Simulation summary

At the GGA-PBEsol level, Ga₃PAsSb in Cm shows a calculated energy gap of 0.34 eV.
When Sn4SSe3 (alloy, Pnma) is measured, the band gap is 0.94 eV (300 K). At the HSE level, Sn₄SSe₃ in Pm shows a calculated energy gap of 1.13 eV.